| crystal | space group | system | method | remark | result | measured |
|---|---|---|---|---|---|---|
| Sn3Cd3S2Te4 | Pm | - | MACE-MPA-0 (machine-learned potential) | - | formation energy per atom -0.36 eV per atom | - |
| FeSiAl | I4mm | - | WC | - | density of states within about 0.2 eV of the Fermi energy 0.366 states/eV per atom; avg. Fermi velocity vF 3.217 10⁵ m/s; DOS spin polarization near EF 2.32 %; maximum atom-resolved spin moment 1.006 Bohr magnetons | - |
| TaNbW4Mo2 | P-4m2 | - | PET-OMat-S (machine-learned potential) | - | lowest zone-centre optic mode frequency (negative when imaginary) 122.6 1/cm | - |
| Au7Co | Fm-3m | - | LDA (VWN) | not the ground state | net spin moment 0.21 μB per atom | - |
| NbZrPt2S8 | C2/m | - | r²SCAN+rVV10 | - | calculated density 5.750 g cm⁻³; average distance from each atom to its closest neighbor 2.442 angstrom; length of lattice vector a 23.07 angstrom; b-axis lattice constant 3.522 angstrom; unit-cell edge length c 6.120 angstrom; conventional unit-cell parameter β 105.2 degrees | - |
| tricobalt nitride (Co3N) | P6_322 | +0.8% biaxial strain in the (10-10) plane | DFT (PBEsol) | - | unit-cell edge length c 4.308 angstrom; calculated density 8.515 g cm⁻³; average distance from each atom to its closest neighbor 1.848 angstrom; smallest first-neighbour distance of nitrogen 1.848 angstrom; longest N bond length in the first coordination shell 1.856 angstrom; lattice strain Δd/d0 of the (10-10) planes -0.751 % | unstrained Co3N (hexagonal close-packed): density = 7.92 g/cm³ |
| MnFe15 | Pm-3m | - | DFT (r2SCAN) | doubtful: the run may have ended in a false, metastable or unconverged electronic or spin state | net spin moment 2.74 μB per atom | - |
| Hg7Cu | Fmmm | - | PET-OMat-S (machine-learned potential) | - | lowest zone-centre optic mode frequency (negative when imaginary) -28.30 1/cm | - |
| PbSiAs2 | I-42d | - | vdW-DF-cx | - | lowest zone-centre optic mode frequency (negative when imaginary) 43.89 1/cm | - |
| chlorine (Cl) | Cmce | - | rev-vdW-DF2 | without LO-TO splitting | highest-frequency Γ mode without LO–TO splitting 455 1/cm | highest zone-centre phonon = 539 cm⁻¹ (Raman spectroscopy) |
| TiNb11 | Cmmm | -2% uniaxial strain along [100] | DFT (r2SCAN) | - | density of states within about 0.4 eV of the Fermi energy 1.397 states/eV per atom | - |
| LiFe2B2 | I4/mmm | - | DFT (PBEsol) | - | V/N 9.3 Å³/atom | - |